Calculated properties

| crystal | symmetry | case | theory | remark | calculated band gap [eV] | experimental value |
|---|---|---|---|---|---|---|
| Mg₂Rh₃Pt | #166 | 2.5 GPa | HSE06 | - | 0.00 | - |
| C₁₀H₄N₂S₂ | #14 | (010) plane strained biaxially by +3%, remaining dimensions unchanged | DD-r2SCANH | - | 3.95 | - |
| Al₅P₂Bi₃ | #44 | constrained to the Al₅P₂Sb₃ lattice | PBEsol | - | 0.00 | - |
| Pb₄SnSe₅ | #166 | - | HSE06 | - | 0.52 | - |
| NbMo₂Se₄Te₂ | #187 | +1.6% uniaxial deformation along [11-20] | HSE06+D3(BJ) | - | 0.00 | - |
| carbon dioxide (CO₂) | #136 | 2 GPa | r2SCAN0 | - | 9.51 | - |
| V₃Mn₄Ge | #166 | - | PBEsol | - | 0.00 | - |
| SbNbO₄ | #15 | - | PBEsol | - | 1.89 | SbNbO4 (Pna21): band gap = 3.1 eV (powder, diffuse reflectance) |
| cubic tantalum nitride | - | 7.5 GPa | LAK | - | 0.00 | TaN (NaCl type, Fm-3m) at ambient pressure: band gap = 0 eV (a metal, no gap) |
| BaTiO3 | Amm2 | - | HSE06 | - | 3.75 | BaTiO3 (tetragonal, P4mm): band gap = 3.3 eV |
| LaMnSbO₆ | #149 | (0001) plane strained biaxially by +2%, remaining dimensions unchanged | PBEsol+U | - | 2.03 | - |
| Ba₂ZnAsBi | #11 | (010) plane strained biaxially by -3%, remaining dimensions unchanged | HSE06 | - | 0.75 | - |
| CaNiO₂ | #123 | - | TPSS | - | 0.00 | - |
| Zr2S3Se | C2/m | - | r2SCAN+D3(BJ) | - | 0.92 | - |
| manganese silicon telluride (Mn₃Si₂Te₆) | #163 | 3 GPa | HSE06 | not the ground state | 0.00 | - |
| Ru4Si3Ge | R3 | +2.4% uniaxial strain along [1-100] | r2SCANh | doubtful | 0.58 | - |
| Ta₂WGe₂ | #127 | (001) plane strained biaxially by +3%, remaining dimensions unchanged | WC | - | 0.00 | - |
| Mg₂Cd₅Te₇ | #160 | - | r2SCANh | - | 2.01 | - |
| C6Br2N4S2 | P21/c | at 6 GPa | r2SCAN+D3(BJ) | - | 0.62 | - |
| TiAgCuAl | F-43m | on the lattice of ScAgCuAl | r2SCAN | - | 0.00 | - |
| 1T-NbTe2 | P-3m1 | - | optB88-vdW | - | 0.00 | NbTe2 (C2/m): band gap = 0 eV (a metal, no gap) |
| Ru₂P₂SeS | #2 | ordered P-1 structure with 64% unlike-atom pairs | M06-HF | - | 5.53 | - |
| Pd10Au2SeS | I4/mmm | +2% uniaxial strain along [001] | HSE06 | - | 0.00 | - |
| CoPdAs | P4/nmm | - | HSE06 | - | 0.00 | - |
| C₂N₂S₃ | #62 | 2 GPa | HSE12s | - | 3.63 | - |
| InGaP₂ | #156 | -1.5% equibiaxial strain in (0001) | HSE06 | - | 1.50 | unstrained Ga0.5In0.5P (alloy, F-43m): band gap = 1.92 eV (298 K, totally disordered alloy, near 1:1 Ga:In) |
| Sn3Si3C4Ge2 | Pmm2 | - | HSE06 | - | 0.00 | - |
| Zr₄Co₃NiSi₄ | #121 | +1.5% equibiaxial strain in (001) | PBEsol | - | 0.00 | - |
| Si5S6 | C2/m | -0.8% uniaxial strain along [100] | AM05 | - | 0.00 | - |
| 6H-ZnS | P63mc | +2% biaxial strain in the (10-10) plane | HSE06 | - | 3.09 | unstrained ZnS (6H, P63mc): band gap = 3.84 eV |
| IrNiSi4 | R-3m | +0.8% uniaxial strain along [0001] | WC | - | 0.00 | - |
| In₄AsSb₃ | #42 | - | HSE12s | - | 0.26 | - |